Simulation summary

Q: What does PBE give for Ni2GeSi (space group P21/m)?
A: The volume is 13.0 Å3/atom.

Task: estimate the PBE result for TiN (space group I4/mmm).
Answer: volume 9.6 Å3/atom
Measurements on TiN (Fm-3m) find a volume of 9.49 Å³/atom (diffraction).

Task: estimate the PBEsol result for PbSbAsO$_6$ (space group P-31c).
Answer: volume 13.7 Å3/atom

Task: estimate the PET-MAD-S 1.6 (machine-learned potential) result for SrCdSbF (space group P4/nmm).
Answer: volume 23.7 Å3/atom

Q: What does PET-MAD-S 1.6 (machine-learned potential) give for ordered Si$_{0.5}$Ge$_{0.5}$ (space group Cmc2$_1$)?
A: The volume is 21.4 Å3/atom.

Task: estimate the PBE result for ordered ZnS$_{0.5}$Se$_{0.5}$ (space group Pmc2$_1$).
Answer: volume 21.9 Å3/atom

Q: What does MACE-MPA-0+D3(BJ) (machine-learned potential) give for yttrium indium oxide (YInO$_3$) (space group R32)?
A: The volume is 14.0 Å3/atom.
When YInO3 (P63cm) is measured, the volume is 13.86 Å³/atom (diffraction).

Task: estimate the PET-MAD-S 1.6 (machine-learned potential) result for Ga$_2$BSbP$_2$ (space group P1).
Answer: volume 19.1 Å3/atom

Task: estimate the PET-OMat-S (machine-learned potential) result for ε-iron monosilicide (space group P2$_1$3).
Answer: volume 11.0 Å3/atom

Task: estimate the r2SCAN+D3(BJ)-ATM result for HgTe (space group F-43m).
Answer: volume 35.0 Å3/atom
When HgTe (F-43m) is measured, the volume is 33.85 Å³/atom (diffraction).

Task: estimate the SevenNet-l3i5 (machine-learned potential) result for Sc$_2$MgZnAl$_2$O$_8$ (space group Imm2).
Answer: volume 11.0 Å3/atom

Q: What does Stillinger-Weber (force field) give for Cd4ZnTe5 (space group P1)?
A: The volume is 32.8 Å3/atom.

Q: What does PET-OMat-S (machine-learned potential) give for Ta$_4$Co$_8$AlAg$_3$ (space group I4/mmm)?
A: The volume is 13.5 Å3/atom.

Q: What does MACE-MPA-0 (machine-learned potential) give for K$_4$SeS$_4$ (space group P-43m)?
A: The volume is 31.8 Å3/atom.

Task: estimate the optB88-vdW result for AlIn3N4 (space group P-43m).
Answer: volume 14.8 Å3/atom

Task: estimate the GFN1-xTB (tight binding) result for Si$_7$C (space group P-43m).
Answer: volume 18.9 Å3/atom

Q: What does PET-OMat-S (machine-learned potential) give for Si3Ge3N8 (space group C2)?
A: The volume is 10.7 Å3/atom.

Q: What does PBEsol give for diamond-cubic germanium (space group Fd-3m)?
A: The volume is 23.0 Å3/atom.
In experiments on it, the volume is 22.64 Å³/atom (298 K, diffraction).

Q: What does PBEsol give for C54 TiSi2 (space group Fddd)?
A: The volume is 13.8 Å3/atom.
Experimentally, TiSi2 (Fddd) has a volume of 14.14 Å³/atom (diffraction).

Task: estimate the PBE result for yttrium oxyselenide (Y$_2$O$_2$Se) (space group P-3m1).
Answer: volume 17.5 Å3/atom

Task: estimate the EAM (force field) result for NiAl$_5$ (space group P2/m).
Answer: volume 14.7 Å3/atom

Q: What does SevenNet-0 (machine-learned potential) give for ordered PdGe$_{0.5}$Si$_{0.5}$ (space group Pmn2$_1$)?
A: The volume is 15.7 Å3/atom.

Task: estimate the PET-OMAD-S (machine-learned potential) result for HfZr$_2$In$_3$C$_6$ (space group Pm).
Answer: volume 13.1 Å3/atom

Q: What does PET-OMat-S (machine-learned potential) give for ordered Si$_{0.75}$Ge$_{0.25}$ (space group P-4m2)?
A: The volume is 21.1 Å3/atom.

Task: estimate the PBE result for GeSiN$_2$O (space group Cm).
Answer: volume 13.1 Å3/atom

Q: What does PBE+D3(BJ) give for matlockite-type SrFI?
A: The volume is 26.3 Å3/atom.

Task: estimate the PET-OMAD-S (machine-learned potential) result for RuIn$_3$ (space group P4$_2$/mnm).
Answer: volume 22.0 Å3/atom

Task: estimate the PBE result for Cd$_2$TiSnO$_6$ (space group R3).
Answer: volume 13.1 Å3/atom

Task: estimate the MACE-MPA-0 (machine-learned potential) result for MnCoNi$_6$ (space group P4/mmm).
Answer: volume 11.2 Å3/atom

Task: estimate the MACE-MPA-0 (machine-learned potential) result for InGaS$_3$ (space group Cm).
Answer: volume 25.4 Å3/atom

Task: estimate the PBE result for zinc-blende ZnSe (space group F-43m).
Answer: volume 23.8 Å3/atom
Experimentally, it has a volume of 22.76 Å³/atom (diffraction).

Q: What does PBE give for LaBr$_2$Cl (space group Pm)?
A: The volume is 30.5 Å3/atom.